PtHfS2Se2 (#10) by PBE+D3(BJ) -> ρ_calc 7.948 g cm⁻³, mean nearest-neighbor separation 2.491 angstrom, cell length a 5.724 angstrom, b 3.649 angstrom, c-axis length 5.959 angstrom, angle β between the conventional lattice vectors a and c 91.07 °
D022 Al3Ta (#139) by DFT-PBE -> ρ_calc 6.818 g cm⁻³, mean nearest-neighbor separation 2.728 angstrom, cell length a 3.859 angstrom, c-axis length 8.567 angstrom, average Ta-site bond length (12 nearest neighbors) 2.831 angstrom; vs observed: density = 7.02 g/cm³ (298 K), a = 3.841, c = 8.54 Å (293 K, diffraction)
Al2B4N3As3 (Amm2) by r2SCAN+rVV10 -> ρ_calc 3.317 g cm⁻³, mean nearest-neighbor separation 1.697 angstrom, cell length a 6.940 angstrom, b 3.176 angstrom, c-axis length 16.54 angstrom, avg. 1NN shell distance (As site) 1.923 angstrom
NiCu (P-6m2) by DFT-PBEsol -> ρ_calc 9.396 g cm⁻³, mean nearest-neighbor separation 2.468 angstrom, cell length a 2.468 angstrom, c-axis length 4.097 angstrom, shortest Ni–X distance (X any atom) 2.468 angstrom
cubic Rb2TeI6 by DFT-r2SCAN -> ρ_calc 4.321 g cm⁻³, mean nearest-neighbor separation 3.218 angstrom, cell length a 11.77 angstrom, average Te-site bond length (6 nearest neighbors) 2.948 angstrom
ordered Sb1.5As3.5Ga2 (#160) by DFT-PBE (remark: doubtful: the cells may differ in a second way, such as a distortion that only some of them made, so their differences needn't come from the stated change) -> ρ_calc 5.472 g cm⁻³, mean nearest-neighbor separation 2.562 angstrom, cell length a 4.096 angstrom, c-axis length 73.23 angstrom, average Sb-site bond length (4 nearest neighbors) 2.875 angstrom
Ga2InScSe6 (#146) by DFT-PBEsol -> ρ_calc 5.596 g cm⁻³, mean nearest-neighbor separation 2.573 angstrom, cell length a 6.639 angstrom, c-axis length 18.03 angstrom, average Se-site bond length (4 nearest neighbors) 2.662 angstrom
ZnMg2O3 (#156), P3m1 chemical order, 17% hetero-pairs by DFT (LDA) -> ρ_calc 3.908 g cm⁻³, mean nearest-neighbor separation 1.952 angstrom, cell length a 3.239 angstrom, c-axis length 15.16 angstrom
ordered MoS0.5Se0.5Te (#156) by r2SCAN+rVV10 -> ρ_calc 6.891 g cm⁻³, mean nearest-neighbor separation 2.563 angstrom, cell length a 3.390 angstrom, c-axis length 13.51 angstrom, average Mo-site bond length (6 nearest neighbors) 2.599 angstrom
HfSnSe4 (P-3m1) by PBE+D3(BJ) -> ρ_calc 6.781 g cm⁻³, mean nearest-neighbor separation 2.695 angstrom, cell length a 3.771 angstrom, c-axis length 12.19 angstrom, average Sn-site bond length (6 nearest neighbors) 2.711 angstrom
Zn2ScAl3O8 (R-3m) by DFT-PBEsol -> ρ_calc 4.540 g cm⁻³, mean nearest-neighbor separation 1.939 angstrom, cell length a 5.774 angstrom, c-axis length 14.62 angstrom, average Sc-site bond length (6 nearest neighbors) 2.067 angstrom
spinel Co3O4, -4.5% biaxial strain parallel to (001) by DFT-PBE -> ρ_calc 6.305 g cm⁻³, mean nearest-neighbor separation 1.891 angstrom, distance from cobalt to the closest atom in its first coordination shell 1.889 angstrom, longest Co–X distance (X = first-shell neighbor) 1.944 angstrom, lattice strain Δd/d0 of the (001) planes 4.910 %; vs observed: unstrained Co3O4 (spinel, Fd-3m): density = 6.11 g/cm³ (X-ray density)
RuRe (#166) by DFT-PBEsol -> ρ_calc 17.06 g cm⁻³, mean nearest-neighbor separation 2.703 angstrom, cell length a 2.703 angstrom, c-axis length 13.26 angstrom, shortest Ru–X distance (X any atom) 2.703 angstrom
ordered In0.125Ga0.625Al0.25As (#8) by DFT-PBEsol -> ρ_calc 4.954 g cm⁻³, mean nearest-neighbor separation 2.461 angstrom, cell length a 27.49 angstrom, b 4.035 angstrom, c-axis length 6.976 angstrom, angle β between the conventional lattice vectors a and c 104.7 °
Li4ScNbN4 (P2/m) by DFT-PBEsol -> ρ_calc 3.923 g cm⁻³, mean nearest-neighbor separation 2.027 angstrom, cell length a 5.388 angstrom, b 3.169 angstrom, c-axis length 5.495 angstrom, angle β between the conventional lattice vectors a and c 90.25 °
ordered Sn0.5Ge0.5 (#194), at p = 4 GPa by DFT-PBEsol -> ρ_calc 7.173 g cm⁻³, mean nearest-neighbor separation 2.822 angstrom, shortest Sn–X distance (X any atom) 2.822 angstrom